Simulation summary

Calculations on Na2BaFe4F12 in Cm with PBE+U yield a magnetization M of 0.00 μB per atom.

With GGA-PBEsol, we obtain for tetragonal Pb2CuTeO6 in I4/m a magnetization M of 0.10 μB per atom.

Calculations on orthorhombic RuNi<sub>2</sub>Cu in #65 (keeping the CoNi<sub>2</sub>Cu lattice) with GGA-PBEsol (remark: doubtful) yield a magnetization M of 0.00 μB per atom.

Calculations on tetragonal BaMn<sub>2</sub>As<sub>2</sub> (barium manganese arsenide) in #139 (↑↓↑↓ spin stacking of (100) planes) with GGA-PBE yield a magnetization M of 0.00 μB per atom.

With r²SCAN, we obtain for trigonal Mn<sub>2</sub>Ni<sub>2</sub>W<sub>2</sub>O<sub>9</sub> in #165 a magnetization M of 0.80 μB per atom.

Calculations on tetragonal K<sub>3</sub>CrF<sub>7</sub> in #127 (under uniaxial strain of -1.5% in the [100] direction) with GGA-PBE yield a magnetization M of 0.18 μB per atom.

Calculations on rhombohedral FePt<sub>2</sub>NiSi<sub>2</sub> in #166 with LDA yield a magnetization M of 0.51 μB per atom.

With GGA-PBEsol, we obtain for tetragonal KCuMnS<sub>2</sub> in #119 a magnetization M of 1.00 μB per atom.

Calculations on Li2MnCr3O8 in P63mc with r²SCAN yield a magnetization M of 0.79 μB per atom.

With PW91, we obtain for Ba2MnMoO6 in Fm-3m (+4.5% biaxial strain in the (001) plane) a magnetization M of 0.41 μB per atom.

Calculations on tetragonal ordered Ni<sub>3</sub>Ga<sub>0.5</sub>Al<sub>0.5</sub> in #123 (at 4.5 gigapascals) with WC yield a magnetization M of 0.15 μB per atom.

With LDA, we obtain for rhombohedral BaCo<sub>2</sub>AsPO<sub>8</sub> in #146 (-1% biaxial strain parallel to (0001)) a magnetization M of 0.46 μB per atom.

Calculations on orthorhombic Fe<sub>2</sub>PtCo in #47 with GGA-PBE yield a magnetization M of 1.90 μB per atom.

When ZnCr2S4 (Fd-3m) is measured, the saturation moment per atom is 0.8571 μB (single crystal, in a saturating field, 1.5 K, pulsed-field magnetisation). With GGA-PBEsol, we obtain for spinel zinc thiochromite in #227 a magnetization M of 0.86 μB per atom.

Calculations on LiLuCr2O6 in Pmn21 with r²SCAN yield a magnetization M of 0.40 μB per atom.

Calculations on a sheet of MnNiCl4 (on the lattice of CdNiCl4) with GGA-PBEsol yield a magnetization M of 1.17 μB per atom.

Calculations on cubic LiNiAl<sub>2</sub> in #225 (keeping the LiIrAl<sub>2</sub> lattice) with WC yield a magnetization M of 0.00 μB per atom.

With AM05, we obtain for trigonal CaMn<sub>2</sub>P<sub>2</sub> in #164 (magnetic ordering: ferromagnetic) a magnetization M of 0.65 μB per atom.

With PBE+U, we obtain for monoclinic LiCoHf<sub>2</sub>F<sub>11</sub> in #12 a magnetization M of 0.20 μB per atom.

With r²SCAN0, we obtain for AlBiFe2O6 in R3 a magnetization M of 0.00 μB per atom.

With GGA-PBE, we obtain for tetragonal MnFeNi in #107 (+2.25% [001] uniaxial strain, lateral dimensions fixed) (remark: not the ground state) a magnetization M of 1.28 μB per atom.

Calculations on hexagonal ordered W<sub>0.5</sub>Mo<sub>0.5</sub>Co<sub>3</sub> in #187 (under biaxial strain of +1.6% in the (11-20) plane, other dimensions fixed) with GGA-PBE yield a magnetization M of 0.24 μB per atom.

Calculations on monoclinic sodium manganese dioxide with GGA-PBE yield a magnetization M of 0.00 μB per atom.

With r²SCAN, we obtain for MoVS4 in P-6m2 (-0.5% biaxial strain in the (0001) plane) a magnetization M of 0.16 μB per atom.